Simulation summary

PBE0 predicts that Rb2Ba2BiSb in P-4m2, No. 115 (constrained to the K2Ba2BiSb lattice) has a calculated minimum vertical band gap of 2.012 eV.
HSE06 gives Ra2TlTaO6 in Fm-3m an electron band mass of 0.35 m_e.
LDA gives Al2SnTe in I-42d, No. 122 (remark: doubtful) a mean high-frequency relative permittivity of 13.96 and a zero-frequency electronic refractive index (directional average) of 3.736.
r2SCAN gives BeZn2Te3 in Imm2 a lowest zone-centre optic mode frequency (negative when imaginary) of 59.30 cm^-1.
r2SCAN predicts that NaAlTe2 in I4/mcm, No. 140 has a calculated density of 4.305 g/cm3, an average nearest-neighbour interatomic distance of 2.840 Å, an a-axis length of 8.285 Å, a lattice constant c of 6.858 Å and an average distance between Te and its 2 nearest neighbours of 2.644 Å. In experiments on it, a = 8.31 Å.
PET-OMAD-S (machine-learned potential) predicts that TiRuAl2 in P4/mmm, No. 123 has a formation enthalpy of -0.49 eV per atom.
r2SCAN gives Sr2FeO2Cl2 in I4/mmm, No. 139 a DOS within ~0.2 eV of E_F of 0.199 states/eV per atom, a spin polarization near the Fermi level of -71.20 % and a largest single-site spin moment (m_max) of 3.281 μB.
r2SCAN predicts that Ga4BAs5 in R3m, No. 160 ([11-20] axis strained uniaxially by -0.5%) has a lowest zone-centre optic mode frequency (negative when imaginary) of 48.86 cm^-1.
PET-MAD-S 1.6 (machine-learned potential) predicts that Al4La in I4/mmm, No. 139 has a formation enthalpy of -0.22 eV per atom. When Al4La (β') is measured, the formation enthalpy is -176 kJ/mol, or -0.365 eV/atom.
r2SCAN gives ordered MgS0.8Se0.2 in R3m, No. 160 a lowest zone-centre optic mode frequency (negative when imaginary) of 45.22 cm^-1, a mean high-frequency relative permittivity of 3.866, a zero-frequency electronic refractive index (directional average) of 1.966 and a birefringence (n_e − n_o) of -0.003.
r2SCAN gives Hf3C in Immm, No. 71 a mean atomic volume of 18.3 A^3/atom.
PBEsol gives ordered CsK1.5Na0.5H2Br in Amm2, No. 38 (remark: doubtful) a directional harmonic mean hole mass ⟨1/m_h*⟩⁻¹ of 2.187 m_e.
MACE-MPA-0 (machine-learned potential) gives PbAl2ZrO6 in P-3m1, No. 164 a formation enthalpy of -2.64 eV per atom.
PBEsol predicts that Ni5Au in P4/mmm, No. 123 (remark: without LO-TO splitting) has a highest-frequency Γ mode without LO–TO splitting of 280 cm^-1.
HSE06 gives ScBiO3 in Cc, No. 9 ((001)-plane biaxial strain: -3%) a calculated minimum vertical band gap of 4.044 eV, a strain energy E_s of 13.45 meV atom⁻¹ and an avg. in-plane stress (+ = tension) of -5.449 GPa.
PBEsol on HSE06 bands + spin-orbit coupling predicts that MgZrN2 in R-3m, No. 166 ((0001)-plane biaxial strain: -1%) has an isotropic average of the electron mobility at T = 300 K of 296.4 cm²/(V s), an average in-plane electron mobility at 300 K (strain plane) of 304.1 cm²/(V s), a 300 K electron mobility, perpendicular to the plane of strain of 281.0 cm²/(V s), a μ_p at 300 K (isotropic average) of 93.95 cm²/(V s), a mean in-plane hole mobility at 300 K (plane of strain) of 114.2 cm²/(V s) and a μ_h (300 K, perpendicular to the strained plane) of 53.34 cm²/(V s).
DD-RSH-CAM gives ordered Rb0.5K1.5S in P-4m2, No. 115 a calculated minimum vertical band gap of 4.442 eV.
optB88-vdW gives ZnC4H4Se2S2 in C2, No. 5 (remark: doubtful: it includes the strain energy of another functional's geometry) a ZnC4H4S4–ZnC4H4Se4 mixing energy (C2 endmembers as reference) of 2.055 meV atom⁻¹.
PET-OMAD-S (machine-learned potential) predicts that Ge7S2Se2Te3 in C2/m, No. 12 (remark: without LO-TO splitting) has a highest-frequency Γ mode without LO–TO splitting of 190 cm^-1.
PBEsol gives NaAu2AlF6 in R-3, No. 148 (remark: doubtful) a static ε_r of 11.2.
HSE06+D3(BJ) predicts that dehydroxylated pyrophyllite (Al2Si4O11) ((001)-plane biaxial strain: +2.25%) has a calculated minimum vertical band gap of 6.018 eV, a strain energy E_s of 12.61 meV atom⁻¹ and an avg. in-plane stress (+ = tension) of 7.294 GPa.
PBEsol predicts that Hg3Zn4S7 in I-4m2 (remark: doubtful) has a mean high-frequency relative permittivity of 8.013 and a zero-frequency electronic refractive index (directional average) of 2.831.
r2SCAN predicts that ordered Pt2Ge0.5Si0.5 in P4/mmm, No. 123 has a c-axis resistivity scaling figure of merit (ρ_0λ) of 6.728 10⁻¹⁶ Ω m².
PBEsol predicts that Ti4IrAg in P4/mmm, No. 123 has a c33 of 178.8 GPa, a c44 of 95.99 GPa, a ν (Hill average) of 0.293, a polycrystalline longitudinal sound velocity of 5.400 km s⁻¹, an isotropic aggregate V_S of 2.920 km s⁻¹ and a Debye characteristic temperature from elastic data of 385.9 K.